Computed values

compound & symmetry & case & functional & remark & result & experiment \\
\hline
Ge1 S1 & No. 160 & -1.5% biaxial strain in the (0001) plane & PBEsol & - & a 3.702 angstrom; density 4.598 g/cm3; nearest-neighbor distance averaged over all atoms 2.542 angstrom; min. S–1NN distance 2.542 angstrom; strain along the (0001) plane normal 1.665 % & unstrained Ge1 S1 (amorphous): density 3.31 g/cm³ (freshly precipitated powder) \\
Pb3 Si5 & No. 38 & - & PBEsol & doubtful & a 3.953 angstrom; b 8.602 angstrom; c-axis lattice parameter 12.45 angstrom; mean bond length between the Pb site and its 4 nearest neighbours 2.780 angstrom & - \\
Cu2 O7 V2 & No. 12 & - & PBE & - & a 8.697 angstrom; b 8.325 angstrom; c-axis lattice parameter 5.415 angstrom; density 3.295 g/cm3; nearest-neighbor distance averaged over all atoms 1.750 angstrom; β angle of the conventional unit cell 118.8 ° & Cu2 O7 V2 (β (ziesite), C2/c): density 3.869 g/cm³ (calculated from X-ray cell) \\
Gd1 In1 N2 & No. 166 & - & PBE & - & a 3.483 angstrom; c-axis lattice parameter 16.26 angstrom; density 8.750 g/cm3; nearest-neighbor distance averaged over all atoms 2.420 angstrom; min. N–1NN distance 2.415 angstrom; longest N–neighbour distance in the first coordination sphere 2.435 angstrom & - \\
Hg1 S1 Te1 Zn1 & No. 160 & - & PBE & - & a 4.290 angstrom; c-axis lattice parameter 42.46 angstrom; density 6.265 g/cm3; nearest-neighbor distance averaged over all atoms 2.534 angstrom & - \\
L10 NiFe & P4/mmm & -1.5% biaxial strain in the (001) plane & PBEsol & - & a 2.446 angstrom; c-axis lattice parameter 3.583 angstrom; density 8.874 g/cm3; nearest-neighbor distance averaged over all atoms 2.446 angstrom; min. Ni–1NN distance 2.446 angstrom; longest Ni–neighbour distance in the first coordination sphere 2.490 angstrom & unstrained NiFe (P4/mmm): a = 2.533, c = 3.582 Å (diffraction); unstrained NiFe (tetrataenite, P4/mmm): density 8.275 g/cm³ (calculated from cell) \\
Ag1 Cs1 O1 & No. 139 & - & PBEsol & - & a 10.12 angstrom; c-axis lattice parameter 6.120 angstrom; density 5.444 g/cm3; nearest-neighbor distance averaged over all atoms 2.335 angstrom; min. Cs–1NN distance 2.934 angstrom; longest Cs–neighbour distance in the first coordination sphere 3.068 angstrom & a = 10.243, c = 6.168 Å (diffraction); Ag1 Cs1 O1 (KAgO type, I-4): density 5.26 g/cm³ (X-ray density) \\
K1 La1 Se6 Zr2 & No. 123 & at 3 GPa & PBEsol & - & a 5.088 angstrom; c-axis lattice parameter 10.20 angstrom; density 5.247 g/cm3; nearest-neighbor distance averaged over all atoms 2.742 angstrom; min. K–1NN distance 3.598 angstrom; longest K–neighbour distance in the first coordination sphere 3.877 angstrom & - \\
Mo1 Pt1 Si1 & No. 189 & at 3 GPa & PBEsol & - & a 6.728 angstrom; c-axis lattice parameter 3.281 angstrom; density 12.36 g/cm3; nearest-neighbor distance averaged over all atoms 2.517 angstrom & - \\
Co1 Ge2 Nd1 Pd1 & No. 129 & - & PBE & - & a 4.141 angstrom; c-axis lattice parameter 10.53 angstrom & - \\
Al1 Cu1 Mn1 Sn1 & No. 99 & +2.4% biaxial strain in the (001) plane & PBEsol & - & a 3.169 angstrom; c-axis lattice parameter 5.996 angstrom; density 7.287 g/cm3; nearest-neighbor distance averaged over all atoms 2.638 angstrom; min. Al–1NN distance 2.588 angstrom; longest Al–neighbour distance in the first coordination sphere 2.612 angstrom & - \\
K6ZnSe4 & P63mc & - & r2SCAN & - & a 10.19 angstrom; c-axis lattice parameter 7.900 angstrom; density 2.878 g/cm3; nearest-neighbor distance averaged over all atoms 2.942 angstrom; min. Se–1NN distance 2.533 angstrom; longest Se–neighbour distance in the first coordination sphere 2.538 angstrom & - \\
C4 Hf1 Nb1 Ta2 V2 & No. 6 & - & PBE & - & a 5.411 angstrom; b 3.123 angstrom; c-axis lattice parameter 7.514 angstrom; density 10.55 g/cm3; nearest-neighbor distance averaged over all atoms 2.145 angstrom; β angle of the conventional unit cell 103.8 ° & - \\
1T-PdTe$_{2}$ & - & at 3 GPa & r2SCAN & - & a 4.029 angstrom; c-axis lattice parameter 5.088 angstrom; density 8.393 g/cm3; nearest-neighbor distance averaged over all atoms 2.702 angstrom; min. Te–1NN distance 2.702 angstrom; longest Te–neighbour distance in the first coordination sphere 2.702 angstrom & PdTe2 (Cd(OH)2 (C6) type, P-3m1) at ambient pressure: density 8.3 g/cm³ (single crystal, X-ray density); PdTe2 (trigonal 1T (CdI2 type), P-3m1) at ambient pressure: a = 4.037 Å (single crystal, X-ray diffraction) \\
Cr1 Ge4 Mn3 & No. 146 & - & PBE & - & a 6.736 angstrom; c-axis lattice parameter 8.258 angstrom; density 7.788 g/cm3; nearest-neighbor distance averaged over all atoms 2.423 angstrom; min. Cr–1NN distance 2.417 angstrom; longest Cr–neighbour distance in the first coordination sphere 2.932 angstrom & - \\
face-centered cubic Mg & - & - & PBEsol & - & a 4.491 angstrom; density 1.782 g/cm3; nearest-neighbor distance averaged over all atoms 3.175 angstrom & Mg (HCP, P63/mmc): density 1.74 g/cm³ (298 K) \\
C4 Mo1 Si2 W1 & No. 156 & -0.5% biaxial strain in the (0001) plane & PBEsol & - & a 3.076 angstrom; c-axis lattice parameter 11.05 angstrom; density 7.043 g/cm3; nearest-neighbor distance averaged over all atoms 1.915 angstrom; min. W–1NN distance 2.006 angstrom; longest W–neighbour distance in the first coordination sphere 2.098 angstrom & - \\
C3 Ge1 Si3 Sn1 & No. 156 & -1% uniaxial strain along [1-100] & PBEsol & - & a 3.328 angstrom; density 4.672 g/cm3; nearest-neighbor distance averaged over all atoms 1.961 angstrom & - \\
Al2 Co1 Mn1 Pt4 & No. 166 & - & PBEsol & - & a 4.287 angstrom; c-axis lattice parameter 21.03 angstrom; density 14.11 g/cm3; nearest-neighbor distance averaged over all atoms 2.601 angstrom; min. Mn–1NN distance 2.631 angstrom; longest Mn–neighbour distance in the first coordination sphere 2.633 angstrom & - \\
Ge1 O4 Si1 & No. 82 & - & PBE & - & a 5.037 angstrom; c-axis lattice parameter 7.519 angstrom; density 2.868 g/cm3; nearest-neighbor distance averaged over all atoms 1.668 angstrom; min. Ge–1NN distance 1.771 angstrom; longest Ge–neighbour distance in the first coordination sphere 1.771 angstrom & - \\
O8 Ti3 Zr1 & No. 8 & at 10 GPa & PBE & - & a 12.31 angstrom; b 3.759 angstrom; c-axis lattice parameter 6.601 angstrom; density 4.109 g/cm3; nearest-neighbor distance averaged over all atoms 1.860 angstrom; min. O–1NN distance 1.757 angstrom & - \\
Cu5 In3 O4 & No. 5 & - & PBE & - & a 6.285 angstrom; b 7.398 angstrom; c-axis lattice parameter 9.219 angstrom; density 5.669 g/cm3; nearest-neighbor distance averaged over all atoms 1.982 angstrom; β angle of the conventional unit cell 97.02 ° & - \\
Cr1 F6 In1 Tl2 & No. 225 & - & PBE+U & - & a 9.076 angstrom & - \\
C5 Si3 Sn2 & No. 8 & +2.4% uniaxial strain along [010] & PBE & - & a 10.87 angstrom; b 3.363 angstrom; c-axis lattice parameter 8.076 angstrom; density 4.944 g/cm3; nearest-neighbor distance averaged over all atoms 1.958 angstrom; min. C–1NN distance 1.875 angstrom & - \\
Al1 C2 Nb1 Ti2 & No. 156 & at 9 GPa & PBE & - & a 3.061 angstrom; c-axis lattice parameter 18.37 angstrom; density 5.338 g/cm3; nearest-neighbor distance averaged over all atoms 2.220 angstrom; min. Al–1NN distance 2.797 angstrom; longest Al–neighbour distance in the first coordination sphere 3.061 angstrom & - \\
Ge5 Si7 & No. 8 & - & PBEsol & - & a 12.98 angstrom; b 3.919 angstrom; c-axis lattice parameter 11.07 angstrom; density 3.651 g/cm3; nearest-neighbor distance averaged over all atoms 2.377 angstrom; β angle of the conventional unit cell 115.3 ° & - \\
CdZnO2 & Pmc21 & +1% uniaxial strain along [100] & PBE & - & a 3.474 angstrom; b 6.045 angstrom; c-axis lattice parameter 5.564 angstrom; density 5.962 g/cm3; nearest-neighbor distance averaged over all atoms 2.058 angstrom; min. Cd–1NN distance 2.214 angstrom & - \\
CsRbFCl & P4mm & +0.5% uniaxial strain along [110] & PBE & - & a 4.475 angstrom; c-axis lattice parameter 7.137 angstrom; density 3.170 g/cm3; nearest-neighbor distance averaged over all atoms 2.946 angstrom; min. Rb–1NN distance 2.699 angstrom; longest Rb–neighbour distance in the first coordination sphere 2.699 angstrom & - \\
Sm4CoPd4As5 & Cmcm & - & PBE & - & a 4.298 angstrom; b 33.27 angstrom; c-axis lattice parameter 7.820 angstrom & - \\
O1 Sn1 & - & atomically thin sheet & PBEsol & - & a 3.779 angstrom; nearest-neighbor distance averaged over all atoms 2.226 angstrom; distance between the outermost atomic planes 2.352 angstrom & - \\
Li8 O6 W1 & No. 148 & +1.5% biaxial strain in the (0001) plane & PBEsol & - & a 5.451 angstrom; c-axis lattice parameter 15.13 angstrom; density 4.292 g/cm3; nearest-neighbor distance averaged over all atoms 1.935 angstrom; min. Li–1NN distance 1.888 angstrom; longest Li–neighbour distance in the first coordination sphere 2.548 angstrom & - \\
Si4 Ti3 W1 & No. 6 & - & PBEsol & - & a 4.923 angstrom; b 3.656 angstrom; c-axis lattice parameter 6.340 angstrom; density 6.399 g/cm3; nearest-neighbor distance averaged over all atoms 2.457 angstrom; β angle of the conventional unit cell 90.59 ° & - \\